Calculated properties

Task: estimate the LDA result for an ordered Sn₀.₅Ge₀.₅S₀.₅Te₀.₅(112̄0) slab (space group R3m, No. 160) (8.2 Å film).
Answer: E_vac − E_VBM 4.91 eV

Q: What does GGA-PBEsol give for Co₂PdNi (space group Pmmm, No. 47)?
A: The density of states within about 0.2 eV of the Fermi energy is 1.162 states/eV per atom, the mean Fermi speed is 2.677 10⁵ m/s, the spin polarization around the Fermi energy is -76.22 % and the largest on-site spin moment is 1.758 Bohr magnetons.

Task: estimate the SCAN result for Zr-site Ti (TiZr) in C15 ZrMo₂ (1 in 8) (remark: doubtful: it includes the strain energy of another functional's geometry).
Answer: energy of substitution 0.46 eV

Task: estimate the SevenNet-0 (machine-learned potential) result for Sr2ZrTiO6 (space group P4mm).
Answer: ΔE_f -3.20 eV/atom

Q: What does r²SCAN give for a neutral Al vacancy in YAlO3 (space group R32) (40-atom cell)?
A: The average outward relaxation of the first-neighbor shell around the defect is 0.299 Å and the largest atomic shift in the host crystal is 1.115 Å.

Task: estimate the PET-OMAD-S (machine-learned potential) result for Al₂B₃N₅ (space group Imm2, No. 44).
Answer: cell volume per atom 7.6 Å^3/atom

Measurements on GeS (orthorhombic layered, Pnma) find an ionisation energy of 5.74 eV (XPS).
Q: What does LDA give for a free-standing 2D crystal of orthorhombic germanium(II) sulfide (3 layers)?
A: The E_vac − E_VBM is 5.13 eV.

Task: estimate the GGA-PBE result for the (110) surface of B2 RuZr (space group Pm-3m) (9.1 Å film).
Answer: vacuum work function 3.82 eV

In the lab, bulk Si (Ia-3) shows a band gap of 0.03 eV (far-infrared transmission).
Task: estimate the PBE+rVV10L result for the (001) facet of elemental silicon (Si) (space group Ia3̄, No. 206) (6.7 Å film, hydrogen-capped).
Answer: theoretical min. direct gap 1.202 eV

Q: What does GGA-PBEsol give for the (010) surface of GeSiN2O (space group Cc) (8.5 Å film)?
A: The E_vac − E_CBM is 4.25 eV.

Task: estimate the GGA-PBEsol result for a Co₂NiSi₆(101̄0) slab (space group P3̄m1, No. 164) (13.0 Å film).
Answer: vacuum work function 4.93 eV

In experiments on SnS2 (P-3m1), the electron affinity is 4.24 eV.
Task: estimate the r²SCAN result for a free-standing 2D crystal of 2H-stannic sulfide (2 layers).
Answer: E_vac − E_CBM 5.16 eV

Q: What does GGA-PBE give for VAl (space group P4/mmm)?
A: The density of states within about 0.4 eV of the Fermi energy is 0.783 states/eV per atom.

In the lab, SnO2 (Pbcn) shows a band gap of 3.79 eV (film, (100) face, optical transmittance).
Task: estimate the HSE result for a scrutinyite-type tin(IV) oxide(100) slab (4.8 Å film).
Answer: theoretical band gap 2.65 eV

Q: What does GGA-PBEsol give for ordered ZnTe₀.₇₅Se₀.₂₅ (space group Amm2, No. 38)?
A: The isotropic aggregate V_S is 2.089 km/s and the Debye temperature from elastic constants is 232.9 K.

Task: estimate the GGA-PBEsol result for ordered Sn₀.₂Si₀.₄Ge₀.₄ (space group Cm, No. 8).
Answer: cell volume per atom 23.6 Å^3/atom

Q: What does GGA-PBE give for a monoclinic zinc tungsten oxide(001) slab (5.0 Å film)?
A: The E_vac − E_VBM is 7.83 eV.

Task: estimate the PET-OMAD-S (machine-learned potential) result for In2GaSn3 (space group I-4m2) (remark: doubtful: the cell and its end members may not have kept one structure).
Answer: alloy formation enthalpy from the I4̄m2 parent compounds GaSn and InSn 11.04 meV/atom

Task: estimate the r²SCAN result for O-site N (NO) (site 1 of 4) in aluminum orthotantalate (AlTaO₄) (space group C2/m, No. 12) (1 in 24).
Answer: theoretical largest gap near E_F 2.643 eV and theoretical ε(lowest unoccupied) − ε(highest occupied) 1.633 eV

In experiments on Co (cubic close-packed (fcc), nanocrystalline, Fm-3m), the ordered moment is 1.8 μB (film, 21.6 nm, for Co, 300 K, SQUID magnetometry).
Q: What does RPBE give for Co (space group Fm-3m)?
A: The density of states within about 0.4 eV of the Fermi energy is 1.060 states/eV per atom, the spin polarization around the Fermi energy is -69.05 % and the largest on-site spin moment is 1.655 Bohr magnetons.

Task: estimate the PET-OMat-S (machine-learned potential) result for a neutral N vacancy (VN) in cubic gallium mononitride (32-atom cell, N-rich).
Answer: E_f 2.69 eV

Experimentally, the (100) surface of Ga2O3 (C2/m) has an electron affinity of 4 eV (single crystal, (100) face, photoemission spectroscopy).
Task: estimate the GGA-PBE result for a β-gallia(100) slab (18.2 Å film).
Answer: E_vac − E_CBM 5.05 eV

Q: What does GGA-PBEsol give for Hf4Sn2SiGeO16 (space group P-4m2)?
A: The cell volume per atom is 12.1 Å^3/atom.

Q: What does PET-OMat-S+D3(BJ) (machine-learned potential) give for ScNbSi2 (space group Pmn21)?
A: The min. optical phonon freq. at Γ (imag. as negative) is 148.1 cm^-1.